| formula | symmetry | system | theory | remark | atomic volume [A^3/atom] | measured |
|---|---|---|---|---|---|---|
| Cd<sub>3</sub>HgS<sub>3</sub>Se | Pm | +1.5% uniaxial strain parallel to [001] | PBE+D3 | - | 26.4 | - |
| SrCaGaSbO<sub>6</sub> | I-4 | - | r2SCAN meta-GGA | - | 11.9 | - |
| GeSi<sub>7</sub> | Amm2 | under biaxial strain of -1% in the (100) plane | Tersoff (force field) | - | 20.1 | - |
| CaAl<sub>2</sub>C<sub>2</sub> | P2/m | - | WC | - | 14.6 | - |
| AuAg<sub>2</sub>Cu<sub>2</sub>In<sub>7</sub> | P2 | at 6 GPa | DFT (PBEsol) | - | 18.6 | - |
| SnGe<sub>2</sub>C | P-6m2 | - | AM05 | - | 19.3 | - |
| Mn2PBr | Cm | +1% uniaxial strain along [100] | DFT (PBE) | - | 20.0 | - |
| Mo3Sb2 | R-3m | - | r2SCAN meta-GGA | - | 19.6 | - |
| WMoS<sub>2</sub>Se<sub>2</sub> | Cm | - | r2SCAN+D3(BJ) | - | 19.2 | - |
| Pb2FeNbO6 | P4/mmm | +1.2% biaxial strain in the (001) plane | CHGNet 0.3.0 (machine-learned potential) | not the ground state | 13.5 | - |
| yttrium orthoferrite | R-3 | - | DFT (PBE) | - | 11.5 | YFeO3 (Pnma): volume = 11.19 Å³/atom (diffraction) |
| TiTaGe<sub>2</sub>Si<sub>2</sub> | C2 | - | DFT (PBEsol) | - | 14.8 | - |
| titanium dioxide | P4<sub>2</sub>/nmc | at 8 GPa | DFT (PBE) | - | 9.6 | TiO2 (P42/mnm) at ambient pressure: volume = 10.40 Å³/atom (diffraction) |
| CdZnS<sub>2</sub> | R3m | - | DFT (PBEsol) | - | 22.2 | - |
| GeSi<sub>2</sub>O<sub>6</sub> | C2 | under biaxial strain of -2.4% in the (001) plane | DFT (PBEsol) | - | 12.5 | - |
| Hg<sub>4</sub>S<sub>2</sub>SeTe | P3m1 | P3m1 ordering, 30% unlike pairs | DFT (PBE) | - | 30.3 | - |
| RbAu<sub>4</sub>In<sub>6</sub> | P-6m2 | - | SevenNet-l3i5 (machine-learned potential) | - | 24.8 | volume = 23.05 Å³/atom (293 K, diffraction) |
| HfZr | P-6m2 | - | WC | - | 22.2 | - |
| NiGe | P63/mmc | - | DFT (PBE) | - | 14.2 | NiGe (Pnma): volume = 13.40 Å³/atom (diffraction) |
| PbZn<sub>4</sub>Se<sub>5</sub> | I4/mmm | at 4.5 GPa | DFT (PBE) | - | 20.4 | - |
| K<sub>3</sub>Sr | Pm-3m | - | optB88-vdW | - | 66.3 | - |
| cubic dititanium carbide | - | under biaxial strain of +0.8% in the (110) plane | PET-MAD-S 1.6 (machine-learned potential) | - | 13.4 | - |
| GeSi<sub>2</sub> | C2/m | under biaxial strain of -3% in the (001) plane | GFN1-xTB (tight binding) | - | 21.8 | - |
| Al<sub>2</sub>PAs | P3m1 | - | PET-OMAD-S (machine-learned potential) | - | 21.6 | - |
| diamond-cubic Ge | Fd-3m | - | DFT (PBEsol) | - | 22.8 | volume = 22.64 Å³/atom (298 K, diffraction) |
| TaNb<sub>3</sub>S<sub>7</sub>Te | Cm | - | PBE+D3(BJ) | - | 19.7 | - |
| TlTi<sub>5</sub>Se<sub>8</sub> | C2/m | at 2 GPa | DFT-LDA | - | 19.3 | TlTi5Se8 (C2/m) at ambient pressure: volume = 21.22 Å³/atom (diffraction) |
| IrPd2NiGe4 | Pm | - | DFT (PBEsol) | - | 15.1 | - |
| PbSnSSe | R3m | - | DFT (PBE) | - | 27.6 | - |
| RuSi | Pnma | - | DFT (PBE) | - | 13.7 | - |
| Co2Au | P63/mmc | at 6 GPa | EAM (force field) | - | 12.7 | - |
| CaCu5-type NdPt<sub>5</sub> | - | +2% uniaxial strain parallel to [0001] | DFT (PBE) | - | 18.9 | unstrained NdPt5 (P6/mmm): volume = 18.12 Å³/atom (diffraction) |